First-principles data

[LDA] CsCl-type MnRh: magnetic moment = 1.97 μ_B/atom
[PBE] Cu2As2O7 (space group C2), +1% biaxial strain in the (100) plane (remark: not the ground state): average DOS within approximately ±0.4 eV of the Fermi level = 0.165 states/eV per atom, electron spin polarization in an energy window around E_F = 0.59 %, largest on-site spin moment = 0.582 Bohr magnetons, E_strain = 1.010 meV/atom, average in-plane normal stress (+ tensile, − compressive) = 1.181 GPa
[PBEsol] BaSrTi2O6 (space group P4mm): calculated min. direct gap = 2.185 eV [experiment: BaSrTi2O6 (alloy, Pm-3m): smallest direct gap 3.96 eV (film, optical transmittance)]
[PBE] BaO6PbZr2 (space group Amm2, #38): formation energy = -2.90 eV per atom
[PBE] C15 Zn2Zr, uniaxial [001] strain of -3%: average DOS within approximately ±0.2 eV of the Fermi level = 1.200 states/eV per atom
[r2SCAN] InAlAsSb (space group R3m), -1% uniaxial strain along [0001]: calculated min. direct gap = 0.424 eV
[rVV10] WMoO6 (space group Pm), +1.5% biaxial strain in the (001) plane: E_strain = 4.663 meV/atom, average in-plane normal stress (+ tensile, − compressive) = 3.740 GPa
[LDA] Ga2PCl (space group R3m) (remark: doubtful: it includes the strain energy of another functional's geometry): formation energy = -0.34 eV per atom
[PBEsol] CGePbSn (space group P3m1, #156): calculated density = 7.425 g/cm^3, avg. NN distance r_NN = 2.402 Å, cell length a = 3.572 Å, c-axis length = 24.92 Å, avg. 1NN shell distance (Pb site) = 2.251 Å
[PBE] Fe3LaSn2 (space group P6/mmm, #191), (0001) biaxial strain, ε_∥ = +1.6%, ε_⊥ = 0: calculated band-gap energy = 0.00 eV
[PBE+rVV10L+U] MnS (manganese sulfide) (space group R-3m, #166), uniaxial [0001] strain of +0.8%: volume per atom = 18.0 Å³/atom [experiment: unstrained MnS (F-43m): volume 21.95 Å³/atom (diffraction)]
[PBE] LiCaLaHf3O9 (space group P3m1): directional harmonic mean hole mass ⟨1/m_h*⟩⁻¹ = 1.642 mₑ
[PET-OMat-S (machine-learned potential)] NiTi2 (space group Fm-3m, #225): formation energy = 0.05 eV per atom [experiment: NiTi2 (Fd-3m): formation enthalpy -80.4 kJ/mol (298 K)]
[PBE] As2FeNaNi (space group I-4m2, #119): average DOS within approximately ±0.2 eV of the Fermi level = 0.497 states/eV per atom
[MACE-MPA-0 (machine-learned potential)] N5Nb3Zr2 (space group R-3m, #166): formation energy = -1.28 eV per atom
[PBEsol] cubic vanadium monoxide (remark: not the ground state; doubtful; without LO-TO splitting): maximum zone-center phonon frequency (no LO-TO splitting) = 243 cm^-1